Calculated properties

With DFT (LDA), we obtain for NaNbSeS in P-6m2, No. 187 a lattice constant a of 3.409 Å, a lattice constant c of 14.36 Å, a density of 5.217 g/cm³, a mean distance to the nearest neighbour of 2.585 Å and a shortest distance between two atoms of 2.484 Å.
Calculations on O incorporated on the C sublattice (O_C) (next to 6 Ta) in HfTaAlC in P-3m1, No. 164 (1 out of 8) with DFT-r2SCAN yield a lattice constant a of 3.160 Å, a lattice constant c of 14.12 Å, a mean distance from the doped site to its 6 nearest neighbours of 2.248 Å and a change in volume per atom of -0.310 %.
With DFT-PBE, we obtain for Ge2Sc2Te5 in Cm, No. 8 a lattice constant a of 13.31 Å, a lattice constant b of 5.942 Å, a lattice constant c of 9.423 Å, a density of 5.461 g/cm³, a mean distance to the nearest neighbour of 2.842 Å and a β of the conventional cell of 134.6 °.
Calculations on FeCo4 in I4/mmm, No. 139 with DFT-PBEsol yield a lattice constant a of 2.452 Å, a lattice constant c of 17.54 Å, a density of 9.183 g/cm³, a mean distance to the nearest neighbour of 2.425 Å and a shortest distance between two atoms of 2.419 Å.
With DFT-PBE, we obtain for Li3As in P6/mmm, No. 191 a lattice constant a of 4.516 Å and a lattice constant c of 4.909 Å.
With DFT-r2SCAN, we obtain for Ta2WMoP4 in Amm2, No. 38 a lattice constant a of 3.275 Å, a lattice constant b of 6.488 Å and a lattice constant c of 11.36 Å.
With DFT-PBEsol, we obtain for Ti3MoAl8 in Imm2 a lattice constant a of 3.898 Å, a lattice constant b of 3.920 Å and a lattice constant c of 24.07 Å.
With DFT-PBE, we obtain for ScBSe3 in I-4m2, No. 119 (biaxially strained by -1.5% in the ordered crystal's own (001) plane) a lattice constant a of 3.570 Å and a lattice constant c of 15.88 Å.
With DFT-PBEsol, we obtain for Bi incorporated on the Te sublattice (Bi_Te) (site 2 of 2) in Pb8SSe3Te4 in C2/m, No. 12 (25% Bi substitution) a lattice constant a of 15.24 Å, a lattice constant b of 8.827 Å, a lattice constant c of 7.655 Å, a mean distance from the doped site to its 6 nearest neighbours of 3.186 Å and a change in volume per atom of -0.515 %.
Calculations on Mg incorporated on the In sublattice (Mg_In) (next to 3 As and 1 Sb) in In2AlAsSb2 in P3m1, No. 156 (12.5% Mg substitution) with DFT-PBE yield a lattice constant a of 4.456 Å, a lattice constant c of 11.05 Å, a mean distance from the doped site to its 4 nearest neighbours of 2.698 Å and a change in volume per atom of -1.070 %.
With DFT-r2SCAN, we obtain for Mg3ZnTe4 in Cmmm a lattice constant a of 8.466 Å, a lattice constant b of 11.67 Å, a lattice constant c of 4.205 Å, a density of 5.184 g/cm³, a mean distance to the nearest neighbour of 2.828 Å and a mean distance from Te to its 6 nearest neighbours of 2.965 Å.
With PBE+D3(BJ), we obtain for ordered W0.5Mo0.5Te2 in Cm, No. 8 a lattice constant a of 13.86 Å, a lattice constant b of 3.508 Å, a lattice constant c of 6.077 Å, a density of 8.977 g/cm³, a mean distance to the nearest neighbour of 2.718 Å and a β of the conventional cell of 98.42 °.
Calculations on ScAlB2N4 in Pm, No. 6 with DFT-PBEsol yield a lattice constant a of 4.428 Å, a lattice constant b of 2.870 Å and a lattice constant c of 5.354 Å.
With DFT-PBEsol, we obtain for SnSi2Ge3 in P3m1, No. 156 a lattice constant a of 4.049 Å, a lattice constant c of 9.956 Å, a density of 4.615 g/cm³, a mean distance to the nearest neighbour of 2.431 Å and a shortest distance between two atoms other than H of 2.383 Å.
With DFT-r2SCAN, we obtain for Cd incorporated on the Zn sublattice (Cd_Zn) in ZnPb in Pm-3m, No. 221 (1 out of 16) a lattice constant a of 3.623 Å, a mean distance from the doped site to its 8 nearest neighbours of 3.237 Å and a change in volume per atom of 1.040 %.
With DFT-PBE, we obtain for Zn incorporated on the Cu sublattice (Zn_Cu) in TiCuAl in P3m1, No. 156 (11.1% Zn substitution) a lattice constant a of 2.775 Å, a lattice constant c of 6.786 Å, a mean distance from the doped site to its 12 nearest neighbours of 2.772 Å and a change in volume per atom of 0.576 %.
Calculations on Zn substituting for Li in LiRhO2 in I41/amd (1 in 8) with DFT-PBE yield a lattice constant a of 6.096 Å, a lattice constant c of 8.597 Å, a mean distance from the doped site to its 6 nearest neighbours of 2.165 Å and a change in volume per atom of 1.617 %.
With DFT-PBEsol, we obtain for hexagonal WSi2 in P6_222, No. 180 a lattice constant a of 4.582 Å and a lattice constant c of 6.611 Å. When WSi2 (P6222) is measured, a = 4.61, c = 6.415 Å (hexagonal C40, metastable phase).
With DFT-PBEsol, we obtain for NaCl-type CaSe a lattice constant a of 5.862 Å, a density of 3.925 g/cm³, a mean distance to the nearest neighbour of 2.931 Å and a mean distance from Se to its 6 nearest neighbours of 2.931 Å. Experimentally, it has a = 5.912 Å and a density of 3.82 g/cm³.
Calculations on Cl incorporated on the O sublattice (Cl_O) (site 1 of 3) in ordered Mg0.4Zn0.6O in C2/m, No. 12 (1 out of 15) with DFT-PBE yield a lattice constant a of 9.854 Å, a lattice constant b of 4.345 Å, a lattice constant c of 6.987 Å, a mean distance from the doped site to its 6 nearest neighbours of 2.442 Å and a change in volume per atom of 6.581 %.
With DFT-PBE, we obtain for C incorporated on the N sublattice (C_N) in w-BN (1 out of 18) a lattice constant a of 2.560 Å, a lattice constant c of 4.242 Å, a mean distance from the doped site to its 4 nearest neighbours of 1.587 Å and a change in volume per atom of 0.809 %.
Calculations on CaBe2CS in P3m1, No. 156 (biaxially strained by +1.2% in the ordered crystal's own (0001) plane) with DFT-PBE yield a lattice constant a of 3.473 Å and a lattice constant c of 6.327 Å.
Calculations on Sb incorporated on the Te sublattice (Sb_Te) (site 4 of 7) in ordered WSe0.25Te1.75 in Cm, No. 8 (14.3% Sb substitution) with rVV10 yield a lattice constant a of 29.03 Å, a lattice constant b of 3.548 Å, a lattice constant c of 6.135 Å, a mean distance from the doped site to its 3 nearest neighbours of 2.818 Å and a change in volume per atom of -0.896 %.
Calculations on Te substituting for Se (next to 3 Hf) in HfSnSe4 in P-3m1 (1 in 16) with r2SCAN+D3(BJ) yield a lattice constant a of 3.802 Å, a lattice constant c of 12.54 Å, a mean distance from the doped site to its 3 nearest neighbours of 2.876 Å and a change in volume per atom of 1.628 %.